Simulation summary

Q: What does r2SCAN give for a (111)-oriented slab of Co (cobalt metal) (thickness ≈ 8 Å)?
A: The calculated bandgap energy is 0.00 eV.

Task: estimate the PW91 result for a neutral C self-interstitial (C_{i}) in trigonal TiWAlC (P-3m1, trigonal) (32-atom host supercell, chemical potentials taken from the elemental phases) (remark: doubtful: it includes the strain energy of another functional's geometry).
Answer: E_f 1.40 eV

Task: estimate the PBE result for a rhombohedral AgBiAsI(11-20) slab (R3m, rhombohedral) (6.2 Å thick layer).
Answer: workfunction 4.20 eV

Q: What does r2SCAN give for monoclinic H4FeO2Cl2 (C2/m, monoclinic) (remark: doubtful: it relaxed to a cell whose proportions differ from the given one's by over 8%)?
A: The highest spin magnetic moment among all atomic sites is 3.647 Bohr magnetons.

Task: estimate the r2SCAN result for rhombohedral MnS (manganous sulfide) (R-3m, rhombohedral).
Answer: highest spin magnetic moment among all atomic sites 4.165 Bohr magnetons
In experiments on MnS (α, Fm-3m), the ordered moment is 5 μB (for Mn, low temperature, neutron diffraction).

Task: estimate the LDA result for PtCu3 (P2/m).
Answer: formation energy from the elements -0.08 eV/atom
In experiments on PtCu3 (Pm-3m), the formation enthalpy is -43.2 kJ/mol.

Task: estimate the PBE result for L10 AuAg (P4/mmm, tetragonal).
Answer: volume 17.9 Å³/atom

Q: What does r2SCAN+rVV10 give for 4H-carborundum (remark: doubtful: it includes the strain energy of another functional's geometry)?
A: The formation energy from the elements is -0.36 eV/atom.
When it is measured, the formation enthalpy is -66.6 kJ/mol (4H).

Q: What does HSE06@PBE give for a rhombohedral InGaO3(0001) slab (R-3, rhombohedral) (9.3 Å thick layer)?
A: The calculated bandgap energy is 3.59 eV.
In experiments on bulk InGaO3 (β-Ga2O3 type, C2/m), the band gap is 3.3 eV (approximate).

Task: estimate the rev-vdW-DF2 result for a neutral Li interstitial in rhombohedral graphite (C) (R-3m) (under -0.75% of biaxial strain in the (0001) plane, 32-atom cell, from the pure elements).
Answer: E_f 0.09 eV

Task: estimate the PET-OMAD-S (machine-learned potential) result for orthorhombic TiWO5 (Pmn21, orthorhombic).
Answer: volume 13.1 Å³/atom

Task: estimate the PBE result for a trigonal In2PSb(11-20) slab (P3m1, trigonal) (17.8 Å thick layer).
Answer: IP 4.53 eV